{"formula": "L12 FePt3", "sg": "Pm-3m", "case": "(001) biaxial strain, ε = +1.6%", "expt.": "unstrained FePt3 (Pm-3m): volume 14.42 Å³/atom (diffraction)", "xc": "MEAM (force field)", "remark": "not the ground state", "average volume per atom [Å³ per atom]": 14.3}
{"formula": "SrPdCuGe2", "sg": "I-4m2", "xc": "PBEsol", "average volume per atom [Å³ per atom]": 18.8}